{"compound": "MgBe4S2Se3", "space_group": "R3m", "method": "r²SCAN", "ρ_calc [g/cc]": 3.394, "mean NN distance [Å]": 2.188, "unit-cell edge length a [Å]": 3.672, "lattice parameter c [Å]": 45.44, "average Be-site bond length (4 nearest neighbors) [Å]": 2.221}
{"compound": "ordered MgGe0.5Sn0.5", "space_group": "I4/mmm", "method": "SCAN+rVV10", "density of states within about 0.2 eV of the Fermi energy [states/eV per atom]": 0.389, "Fermi-surface average of vF [10⁵ m/s]": 12.25}
{"compound": "K2SnHfTe4", "space_group": "P2/m", "method": "GGA-PBEsol", "formation energy from the elements [eV per atom]": -0.80}
{"compound": "cubic antiperovskite Ca3GeO", "space_group": "Pm-3m", "method": "SCAN0", "atomic volume [Å^3/atom]": 20.8, "experimental value": "volume = 21.14 Å³/atom (diffraction)"}
{"compound": "Cd2WMoN4", "space_group": "P-6m2", "method": "PBEsol+DMFT", "largest screened d-shell local moment in the paramagnetic phase [μ_B]": 0.000, "maximum equal-time d-shell moment [μ_B]": 1.667, "quasiparticle mass enhancement": 1.024}
{"compound": "Zr2Ir3Al2", "space_group": "R-3m", "method": "mBEEF", "formation energy from the elements [eV per atom]": -0.90}
{"compound": "ZrMn2", "space_group": "I4/mmm", "method": "PET-OMat-S (machine-learned potential)", "atomic volume [Å^3/atom]": 14.4}
{"compound": "CdS", "space_group": "P42/mnm", "method": "r²SCAN", "lowest zone-centre optic mode frequency (negative when imaginary) [cm⁻¹]": 16.90, "κL along the c axis at 300 K [W m⁻¹ K⁻¹]": 7.338, "experimental value": "CdS (P63mc): thermal conductivity = 20 W/(m K) (along c, 300 K)"}